Calculated properties

PBEsol gives rock-salt InSb (Fm3̄m) (biaxial ε∥ = +1%, (001) plane) (remark: without LO-TO splitting) an ω_max(Γ) of 117 cm-1. As measured, unstrained InSb (F-43m) has a highest zone-centre phonon of 179.5 cm⁻¹ (300 K, THz-TDS and far-FTIR reflectivity).

PBEsol gives Zr4TaC5 (I4/mmm) (+0.8% uniaxial strain along [100]) an electronic density of states near the Fermi level (within about 0.2 eV) of 0.205 states/eV per atom, a strain energy per atom of 0.993 meV per atom and an applied uniaxial stress (σ > 0 for tension) of 3.359 GPa.